crystal; space group; functional; ΔE_f [eV/atom]; expt.
B2 HfRu; Pm-3m; r2SCAN+rVV10; -0.90; formation enthalpy = -183.6 kJ/mol (calorimetry)